First-principles data

scheelite CaWO₄, +1.5% biaxial strain in the (001) plane, other dimensions held; r²SCAN; lowest zone-center optical phonon frequency (negative if imaginary): 88.87 cm-1; mean clamped-ion dielectric constant: 3.533; mean long-wavelength refractive index: 1.880; Δn (n_e − n_o): 0.009; vs observed: unstrained CaWO4 (scheelite, I41/a): electronic permittivity 3.65 (in the basal plane), refractive index 1.9368 (single crystal), size of the birefringence 0.016 (at 589 nm, natural)
Cu2SnGeTe4 (I-42m); GGA-PBEsol; lowest zone-center optical phonon frequency (negative if imaginary): 23.58 cm-1
Au1 C2 Si1 Ta4 (P-6m2, no. 187); GGA-PBEsol; lowest zone-center optical phonon frequency (negative if imaginary): 65.15 cm-1; ab-plane electron-phonon resistivity at 300 K: 32.63 μΩ·cm; c-axis electron-phonon resistivity at 300 K: 74.15 μΩ·cm; electron-phonon coupling parameter: 0.581; electronic mean free path at T = 300 K: 4.090 nm
Al1 In2 Ir3 (P4/mmm, no. 123); HSE; lowest zone-center optical phonon frequency (negative if imaginary): 64.05 cm-1
zircon-type LuPO₄; GGA-PBEsol; lowest zone-center optical phonon frequency (negative if imaginary): 114.5 cm-1; orientation-averaged phonon thermal conductivity at 300 K: 14.39 W/m-K; κ_lat ⊥ c at 300 K: 13.12 W/m-K; lattice contribution to the c-axis thermal conductivity at 300 K: 16.93 W/m-K; lattice thermal conductivity (κ_xx + κ_yy + κ_zz)/3 at 300 K with one isotope per element: 14.41 W/m-K; vs observed: thermal conductivity 11.97 W/(m K) (polycrystal, 98% dense, 293 K, from thermal diffusivity and specific heat)
Hg5 Ir2 (C2/m, no. 12), on the lattice of Ir2Ag5; GGA-PBEsol; lowest zone-center optical phonon frequency (negative if imaginary): 67.27 cm-1
Ge5 Si1 W3 (C2, no. 5), +3.6% shear strain between [001] and [010]; GGA-PBEsol; lowest zone-center optical phonon frequency (negative if imaginary): 113.1 cm-1
Au2 Cd1 Ge1 Te4 (I-42m, no. 121); GGA-PBEsol; lowest zone-center optical phonon frequency (negative if imaginary): 18.94 cm-1
Ag1 Ba2 I1 O2 (R-3m, no. 166); r²SCAN; lowest zone-center optical phonon frequency (negative if imaginary): 40.52 cm-1; orientation-averaged phonon thermal conductivity at 300 K: 3.686 W/m-K; κ_lat ⊥ c at 300 K: 3.832 W/m-K; lattice contribution to the c-axis thermal conductivity at 300 K: 3.395 W/m-K; lattice thermal conductivity (κ_xx + κ_yy + κ_zz)/3 at 300 K with one isotope per element: 3.700 W/m-K
Ti4InN2S (P-6m2); GGA-PBEsol; lowest zone-center optical phonon frequency (negative if imaginary): 81.01 cm-1; ab-plane electron-phonon resistivity at 300 K: 22.44 μΩ·cm; c-axis electron-phonon resistivity at 300 K: 42.92 μΩ·cm; electron-phonon coupling parameter: 0.346; electronic mean free path at T = 300 K: 5.959 nm
Al3 In1 P3 Sb1 (P3m1, no. 156), on the lattice of GaAl3P3Sb; MACE-MPA-0 (machine-learned potential); lowest zone-center optical phonon frequency (negative if imaginary): 43.63 cm-1
Au2 Pt3 (P-3m1, no. 164), +2% biaxial strain in the (11-20) plane; EAM (force field); lowest zone-center optical phonon frequency (negative if imaginary): 34.79 cm-1
N2 O1 Zr2 (I4/mmm, no. 139); SevenNet-l3i5 (machine-learned potential); lowest zone-center optical phonon frequency (negative if imaginary): 158.7 cm-1
As2 Ga1 In3 P2 (Pmm2, no. 25); r²SCAN; lowest zone-center optical phonon frequency (negative if imaginary): 56.14 cm-1; orientation-averaged phonon thermal conductivity at 300 K: 23.37 W/m-K; lattice thermal conductivity (κ_xx + κ_yy + κ_zz)/3 at 300 K with one isotope per element: 23.46 W/m-K
Ba2 Hf1 O6 Zr1 (Fm-3m, no. 225), -3% biaxial strain in the (001) plane; BEEF-vdW; lowest zone-center optical phonon frequency (negative if imaginary): -104.2 cm-1
C4 Ge2 Hf1 Si5 (P3m1, no. 156); r²SCAN; lowest zone-center optical phonon frequency (negative if imaginary): 29.31 cm-1